Simulation summary

When stannite-type Cu₂HgSnSe₄(001) is calculated with r2SCAN+rVV10, the surface energy per unit area is 0.4 J m-2. When the (010) surface of NaSn3Te4 in Cmmm is calculated with r2SCAN+rVV10, the work function is 4.6 eV. We ran RPBE on the (110) surface of Mg6Ni16Ge7 in Fm-3m and found that its RPBE adsorption energy of OH is -1.12 eV, its adsorption energy of atomic chlorine at the GGA-RPBE level is -1.67 eV and its ΔE_Cl* − ΔE_OH* from RPBE is -0.548 eV. We ran r2SCAN+rVV10 on SmBi in Fm-3m and found that its modulus of rigidity is 36 GPa and its Young's modulus of elasticity is 89 GPa. When Y₇ScPd₄₀Sn₈ in I4/mmm is calculated with DFT-r2SCAN, the modulus of rigidity is 49 GPa and the Young's modulus of elasticity is 131 GPa. When Mn₂Co₂₁B₆ in Fm3̄m is calculated with DFT-r2SCAN, the bulk modulus B is 201 GPa. When Ba2InNbO6 in Fm-3m is calculated with DFT-r2SCAN, the bulk modulus B is 157 GPa. We ran r2SCAN+rVV10 on MoAs₂Te₂O₁₀ in C2/c and found that its net spin moment is 0.0 μ_B/atom. When AgIn₅Se₈ in P4̄2m is calculated with the study of doping limits (r2SCAN+rVV10, against HSE06's band edges), the n-type doping limit (E_CBM − EF) is -0.125 eV and the p-type doping limit above the VBM is 0.48 eV. When PbTi2O6 in Pbcn is calculated with DFT-r2SCAN, the net spin moment is 0.0 μ_B/atom. When defect chalcopyrite ZnIn₂Te₄ is calculated with DFT-HSE06, the calculated minimum direct energy gap is 1.73 eV. As measured, ZnIn2Te4 (I-4) has a smallest direct gap of 1.87 eV (reflectivity). When As₂O₃(001) in P2₁ is calculated with r2SCAN+rVV10, the electron affinity at the semilocal level is 2.36 eV and the E_vac − E_VBM (semilocal DFT) is 6.15 eV. We ran DFT-r2SCAN on LaHfN₂ in R3̄m and found that its ρ_calc is 10.04 g/cm³, its decomposition energy (negative if stable) is -9 meV per atom, its cohesive energy of the solid is 6.77 eV atom⁻¹ and its DOS(EF) is 0.27 per eV per atom. We ran DFT-HSE06 on Zn₄B₆O₁₂Se in I4̄3m and found that its calculated minimum direct energy gap is 6.25 eV and its calculated band gap in the presence of spin-orbit coupling is 6.19 eV. As measured, Zn4B6O12Se (I-43m) has a band gap of 4.42 eV (optical). When Na₂CrO₄ in Cmcm is calculated with r2SCAN+U, the ρ_calc is 2.84 g/cm³ and the decomposition energy (negative if stable) is -117 meV per atom. Experiment gives Na2CrO4 (Cmcm) a density of 2.723 g/cm³ (orthorhombic, 298 K). When LaNi₂Al₃ in Cmcm is calculated with DFT-r2SCAN, the V/N is 17 Å³/atom. Measurements on it find a volume of 17.06 Å³/atom (diffraction). When Zr₈N₇ in C2/m is calculated with linear response in LDA, the largest Stoner product is 0.32. When Rb₂Mn₃S₄ in Ibam is calculated with r2SCAN+rVV10, the net spin moment is 0.0 μ_B/atom. We ran DFT-HSE06 on Tb2SnTe in I41/amd (remark: 4f levels left out) and found that its calculated energy band gap is 0.0 eV. When Mg₂₆HgSe₂₇ in Fm3̄m is calculated with G0W0 from r2SCAN, before the exciton, the calculated fundamental gap from G0W0 without electron–hole interaction is 2.71 eV. We ran PET-MAD, by classical dynamics at 300 K on La2Pt4B in P21/m (temperature: 1600) and found that its linear CTE at room temperature (MD, universal potential) is 9.4 ppm/K. When the N_{O} defect in Ca₂Ga₂O₅ in Ima2 is calculated with r2SCAN, against HSE06's band edges, the depth of the donor charge transition level from the CBM is 2.92 eV, the depth of the deepest N level is 1.82 eV and the energy of the defect's acceptor level (E_VBM = 0) is 1.82 eV. When Ba₄VN₄ in P1̄ is calculated with DFT-HSE06, the calculated minimum direct energy gap is 0.46 eV and the calculated band gap in the presence of spin-orbit coupling is 0.37 eV. When Fe₃Al₂Si₃(010) in P1̄ is calculated with DFT-r2SCAN (remark: on (010), next to Fe), the r2SCAN CH₄(g) dissociative chemisorption barrier is 0.542 eV and the transition-state (TS) energy for CH₄ splitting at the r2SCAN level is 0.54 eV.